HSE06 gives AlLaP2O6 in R-3m, #166 (at p = 10 GPa) (remark: doubtful) an orientationally averaged effective hole mass (harmonic average) of 1.636 m0.
PBEsol predicts that MoMgCa2O6 in C2/m, #12 has a ρ of 4.284 g/cm^3, an average nearest-neighbor distance of 2.002 Å, an a of 9.400 Å, a lattice parameter b of 5.466 Å, a lattice parameter c of 5.468 Å and a ∠(a, c) of the conventional cell of 125.1 deg.
r2SCAN gives BePbSTe in R3m, #160 (at p = 0.5 GPa) a ρ of 6.568 g/cm^3, an average nearest-neighbor distance of 2.560 Å and an average distance from the Be site to its 6 nearest neighbors of 2.723 Å.
SG4 predicts that ordered Sn0.75Ge0.25O2 in C222, #21 has an average volume per atom of 12.9 Å³ per atom.
r2SCAN gives Ga3InZn4La4 in Pm, #6 a ρ of 6.784 g/cm^3, an average nearest-neighbor distance of 2.811 Å, an a of 7.718 Å, a lattice parameter b of 4.675 Å, a lattice parameter c of 7.741 Å and a ∠(a, c) of the conventional cell of 90.55 deg.
In the lab, unstrained In2Au (Fm-3m) shows a band gap of 0 eV (a metal, no gap). OFR2 gives blue gold (In2Au) (applied [001]–[110] shear of +3.6%) a calculated bandgap of 0.00 eV.
LDA predicts that Ba3Bi2N7 in I4/mmm has a density of states within about 0.4 eV of the Fermi energy of 1.074 states/eV per atom.
LDA gives SO2 in Cc, #9 a calculated minimum direct band gap of 2.934 eV.
PBEsol predicts that Cu3As2O8 in P-1, #2 (-0.75% [100] uniaxial strain) (remark: not the ground state) has a density of states within about 0.4 eV of the Fermi energy of 0.269 states/eV per atom, a spin polarization near the Fermi level of 12.48 %, a largest single-site spin moment (m_max) of 0.535 μ_B, a ΔE vs. the undeformed cell of 0.178 meV per atom and a uniaxial stress (+ tensile, − compressive) of -0.575 GPa.
PBEsol+DMFT gives Pd6MnTi in P4/mmm, #123 (at p = 10 GPa) a largest long-lived d-shell local moment in the paramagnetic state of 4.014 μ_B and a largest instantaneous d-shell magnetic moment of 4.105 μ_B.
Experimentally, C14H14B2N2O12Pt (P-1) at ambient pressure has a volume of 10.03 Å³/atom (173 K, diffraction). r2SCAN+D3(BJ) predicts that C14H14B2N2O12Pt in P-1, #2 (at p = 6 GPa) has an average volume per atom of 8.0 Å³ per atom.
r2SCAN gives SnCd5Se4Te2 in Pmm2, #25 an average volume per atom of 25.9 Å³ per atom.